Calculated properties

Na2PtS2 [Immm], (010) surface, 13.2 Å film
functional: HSE06
electron affinity: 3.85 eV

S₄Se₂Sn₃, As(Se) in a sheet, 25% As
functional: HSE06
remark: doubtful
work function: 6.41 eV

(100)-oriented GaPd₂SiSr surface [P4/nmm], 6.4 Å film
functional: r²SCAN
surface energy: 0.96 J/m²

delta-GaSe [P63mc], sheet, 3 layers
functional: HSE06@PBE
calculated smallest direct gap: 2.120 eV
observed: GaSe (P63mc): band gap = 3.0 eV (film, 2 layers, 77 K, scanning tunnelling spectroscopy)